compound, symmetry, case, method, remark, result, experiment
orthorhombic CsUAuS3, Cmcm, -, PET-OMat-S (machine-learned potential), -, formation energy per atom -1.13 eV per atom, -
USbSe, P4/nmm, -, GGA-PBEsol, -, magnetic moment 0.86 μB/atom, "saturation moment per atom 0.56 μB (5 K, spontaneous moment from easy-axis magnetisation)"
monoclinic TlSbF4, C2, -, r²SCAN, doubtful: two programs disagree under PBEsol, cell parameter a 7.706 Å; unit-cell parameter b 4.813 Å; lattice parameter c 6.377 Å; β (conventional cell) 104.4 °, -
tetragonal In4NPAs2, P-4m2, -, MACE-MPA-0 (machine-learned potential), -, B_0 69 GPa, -
tetragonal Ta2Ru4NiIr, P4/mmm, -, r²SCAN, -, crystallographic density D_x 14.84 g/cm^3; nearest-neighbor distance averaged over all atoms 2.690 Å; cell parameter a 3.863 Å; lattice parameter c 7.626 Å; mean bond length between the Ir site and its 12 nearest neighbours 2.745 Å, -
tetragonal BaZnSb2, P4/nmm, under biaxial strain of +2.4% in the (001) plane, r2SCAN+SOC, -, calculated energy gap 0.00 eV, -
chalcopyrite zinc tin phosphide, I-42d, under biaxial strain of +2% in the (001) plane, B3LYP, -, calculated E_g (direct) 1.718 eV; median ħω of optical transitions 4.974 eV, "unstrained ZnSnP2 (I-42d): band gap 1.66 eV (298 K, direct)"
monoclinic Mg3Y2Lu2Co2, C2/m, "42% unlike-species pairs, C2/m ordering", HSE, doubtful: it includes the strain energy of another functional's geometry, total energy with respect to the P2/m-ordered phase -4.087 meV atom⁻¹, -